Simulation summary

LuBS$_3$ [#33]
functional: DFT-PBE
magnetic moment: 0.00 μB per atom

MgV3O4 [R3m]
functional: r²SCAN+U
formation energy: -2.33 eV per atom

Cs$_2$TaBr$_4$F$_2$ [#12]
functional: r²SCAN+rVV10
computed band gap: 1.53 eV

Sr2CdO3 [Pnma]
functional: DFT-r2SCAN
volume: 16.9 Å³ per atom

SrNi$_5$ [#191], wavelength: 633, thickness: 10
functional: r²SCAN, from the optical spectrum
plasma energy of the free electrons: 4.24 eV

LiLuMgAs$_2$ [#156]
functional: DFT-r2SCAN
density: 5.68 g/cm³
cohesive energy: 3.84 eV/atom

K$_2$VAsO$_5$ [#6], start: r²SCAN
functional: G0W0@r²SCAN
least direct gap by G0W0 from r2SCAN: 3.46 eV
excess of the least direct gap over the band gap by G0W0 from r2SCAN: 0.00 eV

zinc thioaluminate [#88]
functional: DFT-r2SCAN
formation energy: -1.11 eV per atom

K$_5$Co$_2$F$_{12}$ [#2]
functional: r²SCAN+U
volume: 15.4 Å³ per atom

ordered Cs$_{0.5}$K$_{0.5}$ClO$_4$ [#166]
functional: DFT-HSE06
computed band gap: 7.76 eV

RaLa2CoO5 [Immm]
functional: r²SCAN+U
magnetic moment: 0.00 μB per atom

Co$_2$TaGa [#225]
functional: DFT-PBE
volume: 13.2 Å³ per atom
expt.: volume = 12.99 Å³/atom (diffraction)

NaMg$_2$AlS$_4$ [#8]
functional: r²SCAN+rVV10
density: 2.70 g/cm³
energy above competing phases: 61 meV/atom
cohesive energy: 4.10 eV/atom

Ag$_2$Co$_2$SnSe$_5$ [#5]
functional: DFT-r2SCAN
largest atomic moment: 2.25 μB
magnetisation: 0.00 T
lead of parallel spins over the best other order: -99 meV per magnetic atom

PI$_4$Cl$_3$ [#11]
functional: DFT-HSE06
computed band gap: 2.33 eV

Na3Cr4O8 [R-3m]
functional: DFT-PBE
largest atomic moment: 2.25 μB
magnetisation: 0.00 T
lead of parallel spins over the best other order: -2 meV per magnetic atom

VRh$_3$Ir$_4$ [#123]
functional: DFT-r2SCAN
shear modulus: 193.9 GPa
Young's modulus: 486 GPa

TiCoNi$_2$ [#63]
functional: DFT-r2SCAN
density: 8.13 g/cm³
energy above competing phases: 28 meV/atom
cohesive energy: 5.03 eV/atom
states at Fermi level: 0.46 per eV per atom

tantalum oxynitride [#11]
functional: DFT-r2SCAN
density: 10.82 g/cm³
energy above competing phases: 75 meV/atom

cesium ferrate [#11]
functional: DFT-PBE
magnetic moment: 0.00 μB per atom

BaFe$_5$As$_3$ [#11]
functional: the learned potential PET-OMATPES, at its own relaxed structure and not DFT's
volume in a learned potential, at its own relaxed structure: 17.67 Å³ per atom
formation energy in a learned potential, at its own relaxed structures: -0.285 eV per atom
energy above rivals in a learned potential, at its own relaxed structures: 73 meV per atom

VMn$_4$B$_2$P [#140]
functional: DFT-r2SCAN
formation energy: -0.51 eV per atom

ZnMn$_4$S$_8$ [#216]
functional: DFT-PBEsol
magnetic moment: 0.00 μB per atom

Li$_4$Al$_3$H$_{13}$ [#217]
functional: DFT-r2SCAN
formation energy: -0.19 eV per atom